Calculated properties

Compound; Space group; System; Theory; Remark; Result; expt.
HfN4Ta2Ti; Pmm2; superlattice period 2 + 2; PET-MAD-S 1.6 (machine-learned potential); -; volume 10.5 A^3/atom; -
GaInSSe; -; nanosheet, bilayer, 0° twist, S at the hollow site; LDA; doubtful; ionization potential 5.50 eV; -
SSeW; -; nanosheet, two monolayers stacked with a 180° twist, sulfur over hollow sites; HSE06@PBE; doubtful; ionization potential 4.53 eV; -
L21 Co2MnSb; -; -; PW91; doubtful: it includes the strain energy of another functional's geometry; formation energy per atom -0.06 eV per atom; -
ordered In0.5Ga0.5Sb; P3m1; -; HSE06; -; calculated electronic band gap 0.00 eV; In0.5Ga0.5Sb (alloy, F-43m): band gap 0.43 eV
ordered InI0.5Br0.5; Amm2; superlattice period 1 + 1; PBEsol; -; "polycrystalline shear wave velocity 1.322 km s⁻¹; elastic-constant Debye temperature TD 137.5 K"; -
Se4SnZr; C2/m; -; r²SCAN+rVV10; -; electronic DOS in a window of about ±0.4 eV centered on the Fermi energy 0.172 states/eV per atom; -
V; Im-3m; -; PBE; -; "electronic DOS in a window of about ±0.4 eV centered on the Fermi energy 1.637 states/eV per atom; free-carrier plasma energy averaged over all directions 8.070 eV; directionally averaged resistivity–mean free path product 3.499 10⁻¹⁶ Ω m²"; plasma energy 5.16 eV (Drude fit by eye to infrared optical constants)
plumbous bromide; -; nanosheet; PBEsol; -; conduction band minimum below the vacuum level 4.28 eV; -
Mg3SSe2; I-4m2; -; PET-OMat-S (machine-learned potential); -; B0 48 GPa; -
ordered ZnSe0.5Te0.5; P3m1; -; Stillinger-Weber (force field); -; "C44 28.31 GPa; maximum phonon frequency at Γ (simulation cell) 314.3 cm⁻¹; isotropic Poisson ratio (VRH) 0.316; longitudinal wave speed cL in a polycrystal 4.722 km s⁻¹; polycrystalline shear wave velocity 2.448 km s⁻¹; elastic-constant Debye temperature TD 276.6 K"; -
InNb3; Pm-3n; -; PBEsol; -; "density 9.011 g/cm3; mean nearest-neighbour (NN) spacing 2.705 angstrom; cell parameter a 5.254 angstrom; mean In–neighbor distance (12 nearest neighbors) 2.937 angstrom"; a = 5.303 Å (A15, high-pressure phase)
HfO4V; I-4m2; -; PBE; -; maximum atom-resolved spin moment 1.174 μ_B; -
CoFeNiPt; R3m; -; PBEsol; doubtful: it includes the strain energy of another functional's geometry; formation energy per atom 0.05 eV per atom; -
Br3Cd2Cl3Cs2; R-3m; superlattice period 1 + 1; PBEsol; doubtful; "mean clamped-ion dielectric constant 4.022; polarization-averaged long-wavelength refractive index 2.005"; -
Bi2Se2Te; -; nanosheet, bilayer, one layer rotated by 180°, Se directly above Te; r²SCAN+D3(BJ); -; ionization potential 5.84 eV; -
ordered AlSb0.5As0.5; Pmc21; superlattice period 1 + 1; PBE; -; volume 26.7 A^3/atom; -
beta-Mg3As2; P-3m1; -; GW (G0W0 from PBEsol); -; calculated electronic band gap 1.27 eV; Mg3As2 (cubic, Ia-3): band gap 2.6 eV
AgCuS4Ta2; P3m1; superlattice period 1 + 1; vdW-DF-cx; -; electronic DOS in a window of about ±0.4 eV centered on the Fermi energy 0.117 states/eV per atom; -
Bi2SeTe2; -; nanosheet; revPBE+D3(BJ); -; conduction band minimum below the vacuum level 4.31 eV; -
Bi2CaMg2; P-3m1; -; HSE06@PBE; -; calculated electronic band gap 1.14 eV; -
Na2TaNbO6; R3; -; BLYP; -; volume 12.6 A^3/atom; -
AlCo2Ti; P4/mmm; -; PBE; -; volume 12.4 A^3/atom; -
CN2Nb3; P-6m2; -; PBEsol; -; "cell parameter a 2.964 angstrom; cell parameter along the c axis 8.540 angstrom; density 8.146 g/cm3; mean nearest-neighbour (NN) spacing 2.213 angstrom; mean Nb–neighbor distance (6 nearest neighbors) 2.226 angstrom"; -